Simulation summary

[DFT-PBEsol] NbPtGe (P63mc), on the lattice of ZrPtGe: calculated E_gap = 0.00 eV; vs measured: unstrained NbPtGe (Pnma): band gap = 0 eV (metallic, no gap)
[HISS] CuNiGe3O8 (Cm), (100) biaxial strain, ε = -2.25%: calculated E_gap = 4.72 eV
[DFT (LDA)] CsMgBiBr6 (cesium magnesium bismuth bromide) (P312): calculated E_gap = 3.44 eV
[HISS] NaInSe2 (sodium indium selenide) (P-3m1): calculated E_gap = 2.32 eV
[DFT (r2SCAN)] CaBr3 (calcium bromide) (P-1): calculated E_gap = 2.34 eV
[hybrid DFT (HSE06)] Mn3ReGa4Si4 (manganese rhenium gallium silicide) (I4mm): calculated E_gap = 1.65 eV
[GLLB-SC] Zr2TiPt3GeSi2 (Imm2), under +1.5% shear between [010] and [001]: calculated E_gap = 1.56 eV
[evGW@r2SCAN] RbLaAu2Br6 (R3), on the lattice of RbLaIn2Br6: calculated E_gap = 4.64 eV
[B3PW91] YInAl2N4 (yttrium indium aluminum nitride) (I-4): calculated E_gap = 3.37 eV
[HISS] CoC2N2S2 (C2/m): calculated E_gap = 3.63 eV; vs measured: band gap = 3.2 eV (powder, diffuse reflectance)
[HISS+SOC] chalcopyrite AgAlTe2, (110) biaxial strain, ε = +1.6%: calculated E_gap = 2.15 eV; vs measured: unstrained AgAlTe2 (chalcopyrite, I-42d): band gap = 2.35 eV
[hybrid DFT (HSE06)] LiZrSe2 (lithium zirconium selenide) (P-3m1), uniaxially strained by +1.5% along [0001], zero transverse strain: calculated E_gap = 0.00 eV
[DD-RSH-CAM] ordered Cd0.875Zn0.125S (P3m1): calculated E_gap = 2.77 eV
[DD-RSH-CAM] NaBa4AuC2O10 (I-42m), pressure: 12 GPa: calculated E_gap = 6.48 eV
[hybrid DFT (HSE06)] Ti2Cd intermetallic (C2/m): calculated E_gap = 0.00 eV
[DFT-PBEsol] Ba2BiSbO6 (R-3): calculated E_gap = 1.85 eV